First-principles data

Formula; Symmetry; System; Method; Remark; Result; experiment
iron chromium sulfide; C2/m; at 12 GPa; DFT-r2SCAN; -; "a-axis length 11.29 Å; b-axis length 3.084 Å; c lattice constant 5.560 Å; density ρ 5.461 g/cm3; nearest-neighbor distance averaged over all atoms 2.211 Å; shortest center-to-vertex distance in the Fe coordination polyhedron 2.202 Å"; "FeCr2S4 (C2/m): a = 12.84, b = 3.44, c = 5.94 Å (X-ray diffraction, on the paper's own axes); FeCr2S4 (Cr3S4 type, C2/m) at ambient pressure: density = 4.19 g/cm³"
Ni3Ge; P63/mmc; -1.2% uniaxial strain along [1-100]; PET-OMat-S (machine-learned potential); -; mean atomic volume 11.3 A^3/atom; -
InAlBSb3; Cm; -; MS-B86bl; -; DOS within ~0.2 eV of E_F 0.024 states/eV per atom; -
MgIn2SnAs4; I-42m; at 0.5 GPa; DFT-HSE06; -; calculated lowest direct band-gap energy E_dir 0.894 eV; -
GeSiC2; P-4m2; at 5 GPa; DFT-r2SCAN; -; calculated lowest direct band-gap energy E_dir 2.169 eV; -
MgCeCo2P2; P-3m1; -; DFT-r2SCAN; -; ΔE_f -0.75 eV atom⁻¹; -
Na2TlPSe4; I-42m; at 6 GPa; DFT (LDA); -; calculated lowest direct band-gap energy E_dir 1.672 eV; -
SrInO6I; P312; on the lattice of RaInO6I; DFT-r2SCAN; without LO-TO splitting; highest optical phonon frequency at Γ 652 cm^-1; -